Computed values

## PdAgZnIn (F4̄3m)
HSE06 results
computed band gap: 0.00 eV

## WMn₂Ge (P4/mmm)
HSE06 results
computed band gap: 0.00 eV

## Be₈CoIrAl₂ (P4̄m2), ε_[100] = +1%, uniaxial
HSE06 results
remark: doubtful: the k-points may have missed a band edge, or a crossing of bands
computed band gap: 0.67 eV

## CaS (P6₃/mmc)
HSE06 results
computed band gap: 3.88 eV
observed: CaS (Fm-3m): band gap 4.4 eV

## SrNiGa₆ (P4/mmm), in the CaNiGa₆ lattice
r2SCAN+SOC results
computed band gap: 0.00 eV

## CoWAs2 (P63/mmc)
rSCAN results
computed band gap: 0.00 eV

## NiF₃ (R3̄)
HSE06 results
computed band gap: 0.85 eV

## RuCo5Cu2 (Immm)
PBEsol results
computed band gap: 0.00 eV

## NbS₂ (R3̄m)
OFR2 results
computed band gap: 0.00 eV
observed: NbS2 (2H, P63/mmc): band gap 0 eV (a metal, no gap)

## Xe (P63/mmc)
HSE06+D3 results
computed band gap: 7.38 eV
observed: Xe (Fm-3m): band gap 9.33 eV (limit of the j=3/2 exciton series)

## La₅Sn₂O₁₂ (C2/m)
PBEsol results
computed band gap: 0.00 eV

## AgInTe2 (P21)
HSE06 results
computed band gap: 0.69 eV
observed: AgInTe2 (I-42d): band gap 0.96 eV

## CsLaPb₂O₆ (P4/mmm)
HSEsol results
computed band gap: 0.00 eV

## ordered Ba₀.₅Sr₀.₅O₂ (C2/m), external pressure of 12 GPa
r²SCAN results
computed band gap: 3.00 eV

## Cs₂ZrClBr₅ (I4mm)
TPSSh results
computed band gap: 3.75 eV

## Nb₇Ni (R3̄m), in the Nb₇Pt lattice
HSE06 results
computed band gap: 0.00 eV